- rhombohedral GaInS₃ (#155): HSE06+D3(BJ)-ATM calculated smallest direct gap 1.548 eV [experiment: GaInS3 (P61): band gap 2.73 eV (imaging spectroscopic ellipsometry)]
- Au4AgIn2Sn (Pmm2), -0.75% uniaxial strain along [100]: DFT-r2SCAN volume per atom 21 Å3/atom